rev-vdW-DF2 gives orthorhombic Tl2HF3 (space group No. 71) a D_calc of 6.72 g/cm^3 and a ΔE vs. competing phases of 15 meV per atom.
r2SCAN+DMFT at 600 K with no U on the anions, paramagnetic, at long wavelengths predicts that double perovskite MnNiTl2O6 (double counting: following, bands: r2scan, kelvin: 600, wavelength: 633) has a long-wavelength refractive index from DMFT of 3.18.
r2SCAN predicts that cubic ZrSc3N4 (space group No. 221) has an E_form of -2.17 eV atom⁻¹.
r2SCAN predicts that monoclinic Cr2CaO7 (space group No. 4) has a rigidity modulus of 8 GPa and an elastic modulus of 21 GPa.
r2SCAN predicts that V15F32 (space group P-1) has an E_form of -3.06 eV atom⁻¹.
r2SCAN gives tetragonal Al9Sc2Y (space group No. 123) an E_form of -0.46 eV atom⁻¹.
r2SCAN predicts that cubic Hf12AlMg3C4N12 (space group No. 229) has a rigidity modulus of 198 GPa and an elastic modulus of 471 GPa.
r2SCAN gives Sr2Te7O16 (space group P1) a D_calc of 5.04 g/cm^3, a ΔE vs. competing phases of 74 meV per atom and an E_coh of 4.02 eV atom⁻¹.
r2SCAN predicts that ScReC2 (space group P63/mmc) has an E_form of -0.45 eV atom⁻¹.
r2SCAN gives ZrTiSi (space group P-62m) a bulk modulus B0 of 143 GPa.
r2SCAN gives the (100) surface of FeCoSi2 (space group P21) a work function φ of 4.63 eV.
r2SCAN+rVV10 gives tetragonal Nb2Ti2Te (space group No. 129) an E_form of -0.26 eV atom⁻¹.
r2SCAN, from the optical spectrum predicts that monoclinic AlK6O3 (space group No. 12) (wavelength: 633, thickness: 10) has a plasma frequency of the conduction electrons of 1.84 eV.
strained cells' stresses (r2SCAN) predicts that TlSe-type InTlS2 (temperature: 600, bands: hse06, carriers: electrons, doping: 19) has a longitudinal modulus CL as entered in AMSET of 46 GPa.
r2SCAN+rVV10 gives rhombohedral HfMnSi2Se6 (space group No. 146) (temperature: 300) (remark: without scattering by spins) a highest principal lattice thermal conductivity (LTC) at 300 K from an r2SCAN phonon BTE calculation of 3.97 W m-1 K-1, an isotopically pure average lattice thermal conductivity at 300 K (r2SCAN, BTE) of 3.08 W m-1 K-1, a κL along a at 300 K (BTE, r2SCAN) of 3.97 W m-1 K-1, a lattice thermal cond. κ_latt ∥ b (T = 300 K, r2SCAN, Boltzmann eq.) of 3.97 W m-1 K-1 and a lattice thermal conductivity along [001] at 300 K obtained by solving the BTE with r2SCAN force constants of 1.21 W m-1 K-1.
r2SCAN gives Pd2AuBe3 (space group P-3m1) a magnetic moment per atom of 0.00 μB/atom.
r2SCAN+rVV10 gives trigonal InSb4Te7 (space group No. 164) a ratio of the two largest principal plasma energies (smaller/larger) of 1, a fraction of incident solar radiation absorbed by a flat surface of 35 %, a visible light transmittance of a film 10 nm thick of 9 %, a −ε′/ε″ (633 nm) of 0.00, a R at 633 nm of 65 % and a reflectance difference between polarizations at 633 nm of 3 points.
r2SCAN predicts that rhombohedral Th4La3N7 (space group No. 146) has a bulk modulus B0 of 158 GPa.
r2SCAN+U+rVV10 gives CuBeF4 (space group P21/c) a rigidity modulus of 27 GPa and an elastic modulus of 68 GPa.
r2SCAN, from the Fermi surface gives rhombohedral In2Bi2Ba3KO12 (space group No. 166) a direction-averaged plasma frequency of 1.20 eV.
r2SCAN predicts that GeSi5As4 (space group C2/m) has a calculated E_gap of 1.14 eV.
r2SCAN, for the best-conducting or the mean polarisation predicts that tetragonal Hg2Mg4Si (space group No. 123) (remark: above a zero of ε1 at 2.02 eV that is too damped to count) has a lowest plasmon energy ħω_p (highest-conductivity or averaged polarization) of 11.63 eV.
r2SCAN+rVV10 predicts that triclinic Ba4Bi2Cd2O12 (space group No. 1) has a cell volume per atom of 15.9 Å³/atom.
phonons at Γ and the response to a field (r2SCAN+U) gives double perovskite MoZnBa2O6 (temperature: 900, bands: hse06, carriers: electrons, doping: 19) a DC dielectric constant specified in the AMSET settings of 38.5 and an effective energy of the polar optical phonons of 63 meV.
r2SCAN with independent particles and HSE06's gap predicts that orthorhombic CaLiBr3Cl2 (space group No. 62) (gap: HSE06, wavelength: 589, thickness: 500) has a spread in the absorption edge across light polarizations of 0.55 eV, an α at λ = 589 nm of 0.00 per μm, a theoretical maximum solar cell efficiency for a film 500 nm thick of 5.1 % and an ion-clamped dielectric constant within the independent-particle approximation (IPA) of 4.46.
HSEsol gives tetragonal BN (space group No. 132) a cell volume per atom of 10.7 Å³/atom. In the lab, BN (F-43m) shows a volume of 5.91 Å³/atom (diffraction).
r2SCAN predicts that rhombohedral WScN3 (space group No. 148) has an E_form of -1.10 eV atom⁻¹.
r2SCAN gives trigonal Sr6La3Ga2GeV6O27 (space group No. 162) (remark: the magnetic order is undecided) a max. atomic moment of 0.91 μ_B, a μ0M of 0.16 T, a magnitude of the spin polarisation of the Fermi-level density of states of 100 % and a lowest energy among non-FM spin configurations, referenced to FM of 6 meV per magnetic atom.
HSE06 gives KTaO3 (space group Pm-3m) (temperature: 300) a κL,c (300 K, BTE, HSE06) of 6.43 W m-1 K-1. Experiment gives KTaO3 (Pm-3m) a thermal conductivity of 13.1 W/(m K) (300 K).
r2SCAN+rVV10 gives cubic AgTe3 (space group No. 229) a cell volume per atom of 28.0 Å³/atom. When AgTe3 (R3m) is measured, the volume is 28.44 Å³/atom (diffraction).
r2SCAN gives cubic TaCaN2 (space group No. 227) a cell volume per atom of 12.0 Å³/atom.
r2SCAN+U predicts that monoclinic V2ThBaO6 (space group No. 11) has a calculated E_gap of 0.90 eV.